First-principles data

Eu2CoSi2O7 (P-421m) by PBE+U => lattice constant a 8.104 Å, lattice constant c 5.230 Å
NbC (P63/mmc), at 10 GPa by GGA-PBE => lattice constant a 3.102 Å, lattice constant c 5.515 Å, density 7.582 g/cm³, mean distance to the nearest neighbour 2.260 Å, mean distance from the Nb site to its 6 nearest neighbours 2.260 Å; vs experiment: NbC (NaCl type, Fm-3m) at ambient pressure: density = 7.85 g/cm³ (X-ray density)
HfAgGa2 (P4/mmm), +1.5% biaxial strain parallel to (001) by r²SCAN => lattice constant a 4.238 Å, lattice constant c 3.869 Å, density 10.17 g/cm³, mean distance to the nearest neighbour 2.870 Å, shortest distance from Hf to its first shell of neighbours 2.870 Å, longest distance from Hf to its first shell of neighbours 2.997 Å
GaAl2AsSb2 (Imm2) by GGA-PBEsol => lattice constant a 4.247 Å, lattice constant b 12.72 Å, lattice constant c 5.983 Å, density 4.545 g/cm³, mean distance to the nearest neighbour 2.532 Å, shortest distance from Sb to its first shell of neighbours 2.642 Å
InSn (Cmme) by GGA-PBE => lattice constant a 4.568 Å, lattice constant b 4.634 Å, lattice constant c 10.56 Å, density 6.937 g/cm³, mean distance to the nearest neighbour 3.254 Å, shortest distance from In to its first shell of neighbours 3.254 Å
indium oxide fluoride (InOF) (Fddd) by GGA-PBE => lattice constant a 7.170 Å, lattice constant b 8.503 Å, lattice constant c 10.36 Å, density 6.303 g/cm³, mean distance to the nearest neighbour 2.170 Å; vs experiment: a = 7.039, b = 8.356, c = 10.186 Å (diffraction, on the paper's own axes), density = 6.6 g/cm³
TaAl2 (P6222), at 8 GPa by GGA-PBEsol => lattice constant a 4.875 Å, lattice constant c 6.829 Å, density 8.326 g/cm³, mean distance to the nearest neighbour 2.667 Å, shortest distance from Ta to its first shell of neighbours 2.667 Å, longest distance from Ta to its first shell of neighbours 2.833 Å
tin(IV) sulfide (SnS2) (Fd-3m) by PBE+D3(BJ) => lattice constant a 10.35 Å, density 4.380 g/cm³, mean distance to the nearest neighbour 2.580 Å, shortest distance from Sn to another atom 2.580 Å; vs experiment: SnS2 (α): density = 4.5 g/cm³
RuVO4 (Cmmm), -1% biaxial strain parallel to (001) by GGA-PBEsol => lattice constant a 6.455 Å, lattice constant b 6.555 Å, lattice constant c 2.778 Å, density 6.104 g/cm³, mean distance to the nearest neighbour 1.891 Å, shortest distance from V to its first shell of neighbours 1.874 Å
Zr2Br3Cl5 (P1), -2% biaxial strain parallel to (001) by PBE+D3(BJ) => lattice constant a 6.183 Å, lattice constant b 6.362 Å, lattice constant c 7.759 Å, density 3.439 g/cm³, mean distance to the nearest neighbour 2.438 Å, shortest distance from Zr to its first shell of neighbours 2.327 Å
Ca4Mn6MoO16 (Fmm2) by PBE+U => lattice constant a 13.46 Å, lattice constant b 13.48 Å, lattice constant c 9.554 Å
2H-TaS2 (P63/mmc), at 3 GPa by PBE+D3(BJ) => lattice constant a 3.272 Å, lattice constant c 11.63 Å, density 7.549 g/cm³, mean distance to the nearest neighbour 2.454 Å, shortest distance from Ta to its first shell of neighbours 2.454 Å, longest distance from Ta to its first shell of neighbours 2.454 Å; vs experiment: TaS2 (2H, P63/mmc) at ambient pressure: a = 3.315 Å; TaS2 (hexagonal, P63/mmc) at ambient pressure: density = 6.86 g/cm³
Ti4CN3 (C2/m), +2.25% biaxial strain in the (001) plane by r²SCAN => lattice constant a 10.23 Å, lattice constant b 3.080 Å, lattice constant c 5.164 Å, density 5.093 g/cm³, mean distance to the nearest neighbour 2.117 Å, shortest distance from C to its first shell of neighbours 2.110 Å
RuCoSi4 (R-3m), at a pressure of 10 GPa by r²SCAN => lattice constant a 3.656 Å, lattice constant c 20.26 Å, density 5.786 g/cm³, mean distance to the nearest neighbour 2.268 Å, shortest distance from Co to its first shell of neighbours 2.216 Å, longest distance from Co to its first shell of neighbours 2.277 Å
iron sesquisulfide (Fe2S3) (R-3c), +0.8% biaxial strain parallel to (0001) by GGA-PBE => lattice constant a 5.882 Å, lattice constant c 13.90 Å, density 4.972 g/cm³, mean distance to the nearest neighbour 2.261 Å, shortest distance from Fe to its first shell of neighbours 2.261 Å, longest distance from Fe to its first shell of neighbours 2.262 Å; vs experiment: unstrained Fe2S3 (phase not stated): density = 4.3 g/cm³ (given as specific gravity)
chalcopyrite silver aluminum diselenide by GGA-PBE => lattice constant a 6.029 Å, lattice constant c 11.12 Å, density 4.810 g/cm³, mean distance to the nearest neighbour 2.488 Å, shortest distance from Al to its first shell of neighbours 2.425 Å, longest distance from Al to its first shell of neighbours 2.425 Å; vs experiment: a = 5.95, c = 10.75 Å (chalcopyrite), density = 4.99 g/cm³ (chalcopyrite, 298 K)